Simulation summary

compound  symmetry  system  functional  RPBE equilibrium volume [A^3/atom]  energy of formation E_f at the RPBE level [eV/atom]  observed
O6SU  P4_2/m, no. 84  compare: structure  RPBE  19.01  -2.070  O6SU (phase not stated): formation enthalpy -1845.1 kJ/mol (298.15 K); O6SU (P21/c): volume 15.08 Å³/atom (diffraction)